DFT results

compound & space group & case & theory & remark & result & measured \\
\hline
NaRh(CN)2 & Cm, monoclinic & - & r²SCAN & - & calculated least direct gap 2.14 eV & - \\
A15 V3Ni & - & NM calculation & r²SCAN & - & bulk modulus 216 GPa & - \\
NiGa2S4 & P-3m1 & - & r²SCAN+rVV10 & - & formation energy -0.75 eV/atom & - \\
AgBiS2 & Fd-3m & - & r²SCAN & - & volume 22.4 Å³/atom & AgBiS2 (P-3m1): volume = 22.79 Å³/atom (diffraction) \\
WCl3 & R-3c, rhombohedral & - & r²SCAN+U & - & density 5.27 g/cm³; energy above competing phases 82 meV/atom & - \\
Mg3CrS4 & Pm-3m, cubic & - & PBE & - & formation energy -1.19 eV/atom & - \\
HfPtAl & P63/mmc, hexagonal & - & r²SCAN & - & formation energy -0.99 eV/atom & - \\
Cs2Ag2ZrTe4 & P42/mcm & - & HSE06 & - & calculated least direct gap 2.37 eV & - \\
Ti5Sb3Se & P63/mcm, hexagonal & - & r²SCAN & the magnetic order is undecided & largest atomic moment 0.09 μB; magnetisation 0.02 T; size of the spin polarisation at Fermi level 10 %; lead of parallel spins over the best other order 1 meV per magnetic atom & - \\
Na3Fe2S4 & Cm, monoclinic & - & r²SCAN & - & calculated least direct gap 1.53 eV & - \\
TaO(BO3) & Pmn21, orthorhombic & - & r²SCAN & - & formation energy -2.71 eV/atom & - \\
AgTe3 & C2, monoclinic & - & r²SCAN & - & formation energy 0.02 eV/atom & - \\
TiO2 & P-3m1 & - & r²SCAN & - & volume 10.4 Å³/atom & TiO2 (P42/mnm): volume = 10.41 Å³/atom (diffraction) \\
TlPb2Ta3O10 & Amm2, orthorhombic & - & r²SCAN & - & volume 15.0 Å³/atom & - \\
Mn3Cl5F & P-1 & - & a learned potential, which relaxed it where DFT didn't & - & volume, as a learned potential alone relaxes it 20.26 Å³ per atom; formation energy, as a learned potential alone relaxes it -1.862 eV per atom; energy above rivals, as a learned potential alone relaxes it 57 meV per atom & - \\
La2ScGaO6 & R-3 & - & HSE06 & - & calculated band gap 6.28 eV & - \\